Simulation summary

DFT (LDA) gives mercury dibromide (space group R-3m, rhombohedral) (on the lattice of CdBr2) a calculated Eg^dir of 1.689 eV. In experiments on unstrained HgBr2 (Cmc21), the band gap is 3.3 eV.
DFT-PBE predicts that wurtzite beryllium monoxide (space group P6_3mc, hexagonal) (at 5 GPa) has a calculated Eg^dir of 7.887 eV. In experiments on BeO (P63mc) at ambient pressure, the band gap is 10.5 eV.